First-principles data

| Crystal | Symmetry | Case | Method | Remark | Result | experimental value |
|---|---|---|---|---|---|---|
| MgZn5CdO7 | Cm | - | DFT (PBEsol) | - | compression modulus 134 GPa | - |
| tetragonal AlRu2Sc3 | P4/mmm | - | DFT (PBEsol) | - | formation enthalpy -0.56 eV atom⁻¹ | - |
| tetragonal Hg4SSe2Te | P-4m2 | - | Stillinger-Weber (force field) | without LO-TO splitting | highest phonon wavenumber at q = 0 (without LO–TO splitting) 333 cm^-1 | - |
| hexagonal WZrGe | P-62m | - | PET-OMAD-S (machine-learned potential) | - | Hill-averaged shear modulus GH 88.30 GPa; modulus of elasticity (Hill average) 227.8 GPa; C11 299.0 GPa; C12 127.3 GPa; C13 134.5 GPa; C33 242.7 GPa | - |
| tetragonal Mn3Nb2Ti | P4/mmm | uniaxially strained by +0.5% along [100] | DFT (PBEsol) | - | total magnetic moment per atom 0.05 Bohr magnetons per atom | - |
| Ta2TiCo9 | P-3m1 | -1.5% biaxial strain in the (0001) plane | PET-MAD-S 1.6 (machine-learned potential) | without LO-TO splitting | highest phonon wavenumber at q = 0 (without LO–TO splitting) 302 cm^-1 | - |
| GaAl2N3 | P63mc | -0.5% biaxial strain in the (0001) plane | DFT (r2SCAN) | - | ΔE vs. the undeformed cell 0.944 meV/atom; mean in-plane stress σ∥ (positive = tensile) -2.461 GPa | - |
| CsNa2LaI6 | R3 | - | DFT (PBEsol) | - | Hill-averaged shear modulus GH 3.60 GPa; modulus of elasticity (Hill average) 9.73 GPa; C11 15.88 GPa; C12 9.94 GPa; C13 7.84 GPa | - |
| trigonal Al6N3PAs2 | P31m | - | hybrid DFT (HSE06) | - | formation enthalpy -0.63 eV atom⁻¹ | - |
| α-strontium metasilicate | C2/c | (001) in-plane biaxial strain of +3.6%, no out-of-plane cell relaxation | DD-r2SCANH | - | calculated band gap Eg 8.30 eV | - |
| orthorhombic RhPd2Ni3Ca6 | Immm | - | WC | - | near-Fermi-level density of states (DOS, window half-width ≈ 0.4 eV) 0.547 states/eV per atom | - |
| triclinic VNb3O10 | P1 | - | DFT (PBEsol) | - | highest zone-center phonon frequency of the computed cell 1017 cm^-1; mixing enthalpy with respect to Cc V2O5 and Cc Nb2O5 -12.75 meV/atom | - |
| tetragonal Ni6SiSb | P4/mmm | - | DFT (PBEsol) | - | volume 11.4 Å³/atom | - |
| orthorhombic AuAgPd2Sc2 | Amm2 | - | DFT (PBEsol) | - | volume 17.1 Å³/atom | - |
| orthorhombic cesium iodate | Pmn21 | - | DFT (r2SCAN) | - | volume 20.5 Å³/atom | CsIO3 (R3m): volume = 20.37 Å³/atom (296 K, diffraction) |
| IrAl2 | Fm-3m | - | SevenNet-0 (machine-learned potential) | - | formation enthalpy -0.70 eV atom⁻¹ | - |